Computed values

With r2SCAN meta-GGA, we obtain for InZnAsTe (R3m, #160) a mean atomic volume of 28.6 Å3/atom. Calculations on Ba4Lu6O13 (Iba2) with r2SCAN meta-GGA yield a formation energy per atom of -3.45 eV per atom. Calculations on Ag2HgSiTeSe3 (P1) with r2SCAN+rVV10 yield a compression modulus of 39 GPa. Calculations on Ga2SeS2 (I41md) with an optimally tuned hybrid (PBE-based, with a spin-orbit correction) yield a calculated difference between the minimum direct gap and the fundamental gap with the optimally tuned hybrid functional of 0.00 eV. With r2SCAN+rVV10, we obtain for Sr (Fm-3m) (no spin) a mean atomic volume of 55.7 Å3/atom. Experiment gives Sr (Fm-3m) a volume of 56.32 Å³/atom (diffraction). With r2SCAN meta-GGA, we obtain for CoFeZr (Imma, #74) a mean atomic volume of 14.4 Å3/atom. With r2SCAN+rVV10, we obtain for BiPdLa (F-43m, #216) a compression modulus of 80 GPa. With G0W0 with spin-orbit coupling, we obtain for ZnMg3Te4 (P-43m, #215) a calculated bandgap of 3.23 eV.